{"compound": "K2ZrWO6", "space_group": "P4/mmm", "method": "PET-MAD-S 1.6 (machine-learned potential)", "volume per atom [Å^3/atom]": 13.3}
{"compound": "Al4C2Ge", "space_group": "R3m", "system": "at 1.5 GPa", "method": "PET-OMAD-S (machine-learned potential)", "volume per atom [Å^3/atom]": 14.0}
{"compound": "AlB2N3", "space_group": "#36", "system": "at 12 GPa", "method": "PET-MAD-S 1.6 (machine-learned potential)", "volume per atom [Å^3/atom]": 6.9}
{"compound": "Pb2ZrTiO6", "space_group": "Pmm2", "system": "+1% biaxial strain in the (001) plane", "method": "MACE-MPA-0 (machine-learned potential)", "volume per atom [Å^3/atom]": 14.6}
{"compound": "Ag3Sn", "space_group": "#221", "method": "PET-OMAD-S (machine-learned potential)", "volume per atom [Å^3/atom]": 18.2, "experiment": "Ag3Sn (Pmmn): volume = 18.49 Å³/atom (diffraction)"}
{"compound": "Cs2LiLuCl6", "space_group": "Fm-3m", "method": "vdW-DF-C09", "volume per atom [Å^3/atom]": 27.1}
{"compound": "MgPb3", "space_group": "#221", "method": "EAM (force field)", "volume per atom [Å^3/atom]": 27.9}
{"compound": "HfPtSi", "space_group": "#62", "system": "+3% uniaxial strain along [001]", "method": "PET-OMat-S+D3(BJ) (machine-learned potential)", "volume per atom [Å^3/atom]": 15.9, "experiment": "unstrained HfPtSi (Pnma): volume = 15.91 Å³/atom (diffraction)"}
{"compound": "K2TlRuF6", "space_group": "Fm-3m", "method": "MACE-MPA-0 (machine-learned potential)", "volume per atom [Å^3/atom]": 19.5}
{"compound": "ordered Sn0.5Ge0.5Se0.5Te0.5", "space_group": "#38", "system": "-2.25% biaxial strain in the (001) plane", "method": "DFT-PBEsol", "volume per atom [Å^3/atom]": 25.1}
{"compound": "Bi2Se3", "space_group": "#15", "method": "GFN1-xTB (tight binding)", "volume per atom [Å^3/atom]": 24.5, "experiment": "Bi2Se3 (R-3m): volume = 28.38 Å³/atom (diffraction)"}
{"compound": "HfTa3", "space_group": "#65", "system": "+3% uniaxial strain along [001]", "method": "DFT-PBEsol", "volume per atom [Å^3/atom]": 18.7}
{"compound": "ordered ZrGa1.5Al1.5", "space_group": "#119", "method": "DFT-PBEsol", "volume per atom [Å^3/atom]": 16.8}
{"compound": "In2BSb3", "space_group": "#119", "method": "PET-OMat-S (machine-learned potential)", "volume per atom [Å^3/atom]": 29.7}
{"compound": "Zn3In2Si3N8", "space_group": "#6", "system": "-1% uniaxial strain along [100]", "method": "DFT-PBEsol", "volume per atom [Å^3/atom]": 11.5}
{"compound": "Ca2TiCrO6", "space_group": "P4/mmm", "method": "DFT-PBE", "volume per atom [Å^3/atom]": 11.2}